Simulation summary

AgCuCdSnSe2S2 (P1, No. 1) by PET-OMat-S (machine-learned potential) -> bulk modulus B 51 GPa
tetragonal strontium titanium oxide, -1% uniaxial strain along [100] by r2SCAN meta-GGA -> lowest ω_opt(Γ) (< 0 if imaginary) -101.1 cm-1, direction-averaged optical dielectric constant 5.646, directionally averaged long-wavelength refractive index 2.376; vs experimental value: unstrained SrTiO3 (cubic perovskite, Pm-3m): electronic permittivity 5.1 (single crystal, ellipsometry); unstrained SrTiO3 (phase not stated): refractive index 2.38 (4.2 to 300 K)
BaPdO3 (P63mc) by HSE06 hybrid DFT -> atomic volume 15 Å^3/atom
Ta4Au (I4/m, No. 87), +2% biaxial strain in the (110) plane by PET-OMAD-S (machine-learned potential) -> atomic volume 18 Å^3/atom
Ta3NbAu6 (Amm2, No. 38) by r²SCAN+SOC (remark: doubtful: it includes the strain energy of another functional's geometry) -> ΔE_f -0.1 eV atom⁻¹
CaHgC4N4S4 (I-4, No. 82) by rVV10 (remark: doubtful) -> hole eff. mass (directional harmonic avg.) 3.199 m_e
Sc4PAsBi2 (P2/m, No. 10) by r2SCAN meta-GGA (remark: without LO-TO splitting) -> highest-frequency Γ mode without LO–TO splitting 280 cm-1
YNi4Si (Cmmm, No. 65) by optB88-vdW (remark: doubtful: it includes the strain energy of another functional's geometry) -> ΔE_f -0.6 eV atom⁻¹
Ti2GaN (R-3m, No. 166), at 10 GPa by r²SCAN+rVV10 -> calculated E_g 0.0 eV
NiAgGaAl (F-43m, No. 216) by DFT (PBEsol) -> electron-phonon resistivity at 300 K 14 micro-ohm cm
AgAlSe2 (R-3m) by DD-RSH-CAM -> calculated direct gap E_g,dir 2.441 eV; vs experimental value: AgAlSe2 (I-42d): band gap 2.55 eV
Be2Sn2P3As (C2, No. 5), -1.2% biaxial strain in the (001) plane by r2SCAN meta-GGA -> E_strain 2.916 meV/atom, mean biaxial stress (tension positive) -1.938 GPa
SrCaSc4O8 (F-43m, No. 216), +0.75% biaxial strain in the (110) plane by DFT (PBEsol) -> lowest ω_opt(Γ) (< 0 if imaginary) 151.8 cm-1
NaLiSe2 (P-6m2, No. 187) by HSE06 hybrid DFT (remark: doubtful) -> calculated direct gap E_g,dir 1.277 eV
CuAsO4 (I-4, No. 82) by r²SCANh -> calculated direct gap E_g,dir 2.074 eV
CaLaRu2Sn2 (P4mm, No. 99), +4.5% biaxial strain in the (001) plane by r2SCAN meta-GGA -> density of states within about 0.2 eV of the Fermi energy 0.549 states/eV per atom, E_strain 53.16 meV/atom, mean biaxial stress (tension positive) 7.298 GPa